LiSrO [P4/nmm] by r2SCAN => E_form -2.0 eV per atom
LaOI [P4/nmm] by r2SCAN+rVV10 => E_form -3.1 eV per atom
Rb5AlO4 [Pbca] by r2SCAN => E_form -1.8 eV per atom
ScNiH6 [R-3m] by r2SCAN => E_form -0.2 eV per atom
BeAlSiO3N [Pca21] by r2SCAN => E_form -2.6 eV per atom
Be2GeO4 [Pnma] by r2SCAN => E_form -2.4 eV per atom
HgBr2 [R-3m] by r2SCAN+rVV10 => E_form -0.5 eV per atom [experiment: HgBr2 (Cmc21): formation enthalpy = -169 kJ/mol (at 298 K)]
K2InGaSn4 [Cc] by r2SCAN => E_form -0.3 eV per atom